alpha-SrSiO3 (space group C2/c) by r2SCAN meta-GGA -> volume 15 Å³ per atom [experimental value: volume 14.87 Å³/atom (293 K, diffraction)]
Ni7B3 (space group P63mc), (0001) surface, ending in Ni (out of 4 Ni) over 3 B by r2SCAN meta-GGA -> work function 4.7 eV